Crystal & Symmetry & Functional & Remark & Cell volume per atom [Å^3/atom] & experiment \\
\hline
CrCuAl & P4/nmm & r²SCAN+rVV10 & - & 12.2 & - \\
Rh6Al6Si2Ge & R-3 & DFT (PBEsol) & - & 14.9 & - \\
Fe4Co8InGa3 & Pm-3m & PET-OMat-S (machine-learned potential) & - & 12.1 & - \\
Zn3S2Te & P63mc & MACE-MPA-0 (machine-learned potential) & - & 23.1 & - \\
Sc3Ir2Zn & P4/mmm & PET-OMAD-S (machine-learned potential) & - & 16.8 & - \\
Al3GaTe2Se2 & Cm & HSE06+D3 & - & 28.3 & - \\
ScIrGa & Pnma & DFT (PBEsol) & - & 16.6 & - \\
NbTa7Mo & Imm2 & HSE06 hybrid DFT & - & 17.7 & - \\
ordered Mg0.2Zn0.8O & I4/mmm & DFT (PBEsol) & doubtful: it relaxed to a cell whose proportions differ from the given one's by over 8% & 9.7 & - \\
MgAuZn2 & I4/mmm & DFT (PBEsol) & - & 15.5 & - \\
Cr3Si-type Ta3Pt & - & DFT-LDA & - & 16.5 & - \\
Pb2Zr3O8 & C2/m & r2SCAN meta-GGA & - & 16.1 & - \\
Nb5Al & Cmmm & r2SCAN meta-GGA & - & 17.6 & - \\
HfTiTe3 & P21/m & PET-OMat-S (machine-learned potential) & - & 26.5 & - \\
WMoCrC3 & P3m1 & MACE-MPA-0 (machine-learned potential) & - & 9.7 & - \\
cubic Laves phase ZrIr2 & - & PET-OMat-S (machine-learned potential) & - & 17.0 & volume = 16.61 Å³/atom (diffraction) \\